Simulation summary

According to PBE, the (100) surface plane of mercury lithium telluride (HgLiTe) [Pnma, #62] (11.8 Å thick film) (remark: doubtful: the cells may differ in a second way, such as a distortion that only some of them made, so their differences needn't come from the stated change) has a DOS near E_F (about ±0.2 eV) of 0.116 states/eV per atom.
At the GFN1-xTB (tight binding) level, an In substitutional on Si (In_Si) in willemite-II Si3N4 (1 out of 12) shows a calculated maximum gap around the Fermi energy of 2.478 eV and a calculated energy of the lowest unoccupied state relative to the highest occupied state of 0.000 eV. Measurements on undoped Si3N4 (amorphous) find a band gap of 5.0 eV (298 K).
According to PBEsol, an In substitutional on Al (In_Al) in intermetallic Mo6PtAl [Pm-3, #200] (1 out of 4) has a DOS near E_F (about ±0.4 eV) of 0.661 states/eV per atom.
At the r²SCAN+D3(BJ) level, a neutral Si vacancy in chalcopyrite BeSiAs2 [I-42d] (32-atom cell, from the pure elements) (remark: doubtful: it includes the strain energy of another functional's geometry) shows an energy of formation of 2.94 eV.
According to GFN1-xTB (tight binding), a P substitutional on Se (P_Se) in WSSe [P-3m1, #164] (12.5% P doping) has a calculated maximum gap around the Fermi energy of 1.025 eV and a calculated energy of the lowest unoccupied state relative to the highest occupied state of 0.000 eV. When WSSe (P3m1) is measured, the optical gap is 1.89 eV (film, 1 layer, 4 K, reflectance contrast and photoluminescence).
At the rev-vdW-DF2 level, Mn2P2As3Cl3 [P31m, #157] shows a formation energy per atom of -0.32 eV/atom.
According to PBE+D3(BJ), an isolated sheet of Sb2SeTe2 [R3m, #160] (2 monolayers) has an energy of cleavage of 0.50 J/m².
According to r2SCAN, a neutral Si vacancy (site 8 of 9) in Si3C [P3m1] (36-atom cell) has a DOS near E_F (about ±0.4 eV) of 0.147 states/eV per atom.
At the SevenNet-0 (machine-learned potential) level, a Zr substitutional on Ce (Zr_Ce) in ceria (CeO2) (1 out of 8) shows a substitution energy of 0.73 eV.
At the PBE level, the (110) surface plane of zircon (ZrSiO4) (4.7 Å thick film) shows an E_vac − E_CBM of 3.88 eV.
At the LDA level, Ti substituting for In in InSb [Cmc21] (under +3.6% of biaxial strain in the (11-20) plane, 25% Ti) shows a net spin magnetization integrated over the cell of 1.004 μ_B and a maximum atom-resolved spin moment of 0.678 μ_B.
According to vdW-DF-cx, the (11-20) surface of TiNb4AlC2 [P-6m2] (7.7 Å film) has a vacuum work function of 3.19 eV.
At the PBEsol+D3 level, SrTe2O6 [Cmcm, #63] (remark: doubtful: it includes the strain energy of another functional's geometry) shows a formation energy per atom of -1.64 eV/atom.
At the PBEsol level, a (10-10) thin film of Ru (thickness ≈ 9 Å, Co substituted for the outermost Ru) shows a calculated E_gap of 0.00 eV.
At the SevenNet-0 (machine-learned potential) level, a neutral missing O atom (V_O) (3-fold site) in zirconium oxide (ZrO2) [Pca21, #29] (24-atom supercell, O-rich conditions) shows an energy of formation of 6.15 eV.
At the optB88-vdW level, the (110) Rb2SiF6 surface [Fm-3m, #225] (9.1 Å thick film) shows an E_vac − E_VBM of 8.13 eV.
At the RPBE level, the (110) surface plane of titanium molybdenum silicide (TiMoSi4) [F222, #22] (6.1 Å thick film) shows a DOS near E_F (about ±0.2 eV) of 0.609 states/eV per atom.
At the PBE+D3 level, a sheet of Li3AlGa2S6 [C2] (3 layers) shows an E_vac − E_CBM of 4.59 eV.
At the r2SCAN level, lithium niobium oxide (LiNb2O5) [P2/m, #10] shows a DOS near E_F (about ±0.4 eV) of 0.185 states/eV per atom.
At the AM05 level, the (001) surface of rock-salt HfN [Fm-3m] (15.9 Å film) (remark: doubtful: it includes the strain energy of another functional's geometry) shows a surface formation energy of 1.75 J/m².
At the RPBE level, the (11-20) Si3Ge2Sn surface [P3m1, #156] (H-capped slab of thickness 4.1 Å) shows an E_vac − E_CBM of 2.78 eV.
At the PBE level, the (101) surface of ZnZr2 [I4/mmm] (12.6 Å film) shows a DOS near E_F (about ±0.2 eV) of 1.111 states/eV per atom.
According to PBEsol, the (11-20) surface plane of cadmium mercury telluride (CdHgTe2) [R3m, #160] (9.2 Å thick film) has an E_vac − E_CBM of 4.14 eV.
According to PBE, a Sc substitutional on Zr (Sc_Zr) (site 2 of 2) in hafnium zirconium oxide (HfZr3O8) [Pmm2, #25] (1 out of 6) has a lattice parameter a of 3.624 Å, a cell parameter along the b axis of 7.268 Å, a lattice parameter c of 5.223 Å, a mean dopant–neighbour distance over the 4 closest atoms of 2.104 Å and a relative change in volume per atom of -0.046 %.